DFT results

According to r2SCAN+rVV10, MgIn2HfSe4 (P2/m) has a rigidity modulus of 26 GPa and a Young's modulus of 67 GPa.
According to r2SCAN, Ba2Sc4Pt3Sb4S2 (P-4m2, #115) has a density ρ of 7.04 g/cm^3, a cohesive energy (E_coh) of 5.06 eV atom⁻¹ and an electronic density of states at the Fermi level N(E_F) of 0.124 per eV per atom.
At the r2SCAN level, intermetallic LiMgCuAl (001) (Cm, #8) shows a surface energy σ of 0.75 J m⁻².
At the r2SCAN level, Zr3Pt2CuInSn2 (Imm2, #44) shows an average volume per atom of 21.1 Å3/atom.
At the r2SCAN+rVV10 level, Ca11LaCd10As9Se9 (Cm, #8) shows an enthalpy of formation of -1.34 eV atom⁻¹.
According to r2SCAN, hafnium tin carbide (Hf3SnC2) (P63/mmc, #194) has a net spin moment of 0.00 μ_B/atom.
At the derived from the study of a defect (r2SCAN, against HSE06's band edges), and from the study of self-trapping (r2SCAN, with the carrier's self-interaction removed) level, hydrogen at an interstitial site (H_i) in strontium bismuth vanadium oxide (Sr2BiVO6) (Cmc21, #36) shows a reaction energy for replacement of a hole by a proton of -0.74 eV.
At the BEEF-vdW level, gadolinium platinum oxide (Gd2Pt2O7) (Fd-3m, #227) shows a highest magnetic moment on any atom of 6.80 μ_B, a volume magnetization μ_0M of 0.00 T and a FM stabilisation energy against the most favourable competing order of -4 meV per magnetic atom.
At the r2SCAN level, thorium osmium iridium silicide (Th3Os2Ir2Si4) (Immm, #71) shows a rigidity modulus of 63.1 GPa and a Young's modulus of 169 GPa.
According to r2SCAN, intermetallic TaCo (Cmcm, #63) has an average volume per atom of 14.2 Å3/atom.
According to HSE06, CaAgSF (Pcca, #54) has a computed band gap of 3.27 eV.
According to r2SCAN, intermetallic CoNi2 (P-3m1, #164) has a density ρ of 9.23 g/cm^3, an energy relative to competing phases of 19 meV per atom, a cohesive energy (E_coh) of 4.68 eV atom⁻¹ and an electronic density of states at the Fermi level N(E_F) of 0.98 per eV per atom.
At the phonons at Γ and the response to a field (r2SCAN+rVV10) level, ZnSe2O5 (Pbcn, #60) (temperature: 300, carriers: holes, doping: 19) shows a static dielectric constant used in AMSET of 11.4 and an effective polar optical phonon energy ħω_po of 45 meV.
According to HSE06, Mg7Ge9O24 (P2) has a computed band gap of 3.04 eV.
At the an estimate of Ce³⁺'s light (r2SCAN+U ΔSCF and a learned potential's force constants, scaled to measurement) level, Y2Be2SiO7 (P-421m) shows an est. Ce(III) 5d-to-4f transition energy in emission of 3.16 eV.
According to HSE06, RhGeF6 (P-1, #2) has an enthalpy of formation of -2.14 eV atom⁻¹.
According to HSE06, SnTeO4F2 (P-421m, #113) has a computed band gap of 3.38 eV.
According to r2SCAN+rVV10, In4Se3S3 (I-4m2) has a bulk modulus B_0 of 52 GPa.
According to r2SCAN+rVV10, CsSi3BP4 (001) (C2/m, #12) has a semilocal EA of -0.01 eV and a semilocal ionization energy of 1.56 eV.
According to r2SCAN+rVV10, the (11-2) face of yttrium tantalum oxide (Y5Ta2O12) (C2/m, #12) has a surface energy σ of 1.16 J m⁻².
In the lab, BaHgSe2 (Pmc21) shows a band gap of 1.56 eV (optical diffuse reflectance spectroscopy). At the r2SCAN+rVV10 level, barium mercury selenide (BaHgSe2) (Pmc21, #26) shows a computed band gap of 1.16 eV.
At the r2SCAN level, gamma''-NbNi3 (112) (non-spin-polarized) shows a surface energy σ of 2.41 J m⁻².
At the r2SCAN+rVV10 level, LiHoTe2 (Fd-3m) shows a bulk modulus B_0 of 38 GPa.
According to r2SCAN, W14Os3Ir15 (Pm) has a bulk modulus B_0 of 366 GPa.